Calculated properties

barium manganese fluoride (Cmc2_1); PBE0 (remark: in its own antiferromagnetic order); magnetization M 0.0 μ_B/atom
spinel CuRh2S4 (Fd-3m); DFT-PBE; magnetization M 0.0 μ_B/atom
ruthenium oxide (P4_2/mnm); MS2; magnetization M 0.0 μ_B/atom
A15 V3Sn (Pm-3n); DFT-HSE06 (remark: in its own antiferromagnetic order); magnetization M 0.0 μ_B/atom
CsCl-type LuIr; BLYP; magnetization M 0.0 μ_B/atom
KV4O10 (Cmcm); DFT-r2SCAN (remark: in its own antiferromagnetic order); magnetization M 0.0 μ_B/atom
W10O29 (P2/m); vdW-DF-cx; magnetization M 0.0 μ_B/atom
MnPSe3 (R-3); r²SCAN+rVV10 (remark: in its own antiferromagnetic order); magnetization M 0.0 μ_B/atom
ThRh3 (Pm-3m); DFT-r2SCAN; magnetization M 0.0 μ_B/atom
tantalum metal (Im-3m); optB86b-vdW; magnetization M 0.0 μ_B/atom
1T-VSe2 (P-3m1); DFT-PBEsol (remark: in its own antiferromagnetic order); magnetization M 0.0 μ_B/atom
LaFe4Sb12 (Im-3); vdW-DF3-opt2; magnetization M 0.1 μ_B/atom
Zr2Ga (I4/mcm); rev-vdW-DF2; magnetization M 0.0 μ_B/atom
CdCl2-type cobalt dichloride; AM05 (remark: it relaxed far from the starting structure); magnetization M 1.0 μ_B/atom
L12 YPd3 (Pm-3m); vdW-DF2; magnetization M 0.0 μ_B/atom
Y211 (Pnma); DFT (LDA) (remark: in its own antiferromagnetic order); magnetization M 0.0 μ_B/atom
orthorhombic heptachromium tricarbide; optB88-vdW; magnetization M 0.0 μ_B/atom
Cu3CdTi4O12 (Im-3); DFT-PBEsol (remark: in its own antiferromagnetic order); magnetization M 0.0 μ_B/atom
pyrite-type rhodium diselenide; r²SCAN0; magnetization M 0.3 μ_B/atom
B2 ScIr (Pm-3m); revPBE+D3; magnetization M 0.0 μ_B/atom
Heusler Ni2NbAl; BLYP; magnetization M 0.0 μ_B/atom
europium diselenide (I4/mcm); r²SCAN+rVV10; magnetization M 2.3 μ_B/atom [expt.: saturation moment per atom 2.333 μB (tetragonal, single crystal, in a saturating field, 2 K, isothermal magnetisation)]
marcasite FeTe2 (Pnnm); vdW-DF3-opt2; magnetization M 0.0 μ_B/atom
post-perovskite calcium iridate; r²SCANh (remark: in its own antiferromagnetic order); magnetization M 0.0 μ_B/atom [expt.: saturation moment per atom 0.008 μB (polycrystal, 5 K, SQUID magnetometry)]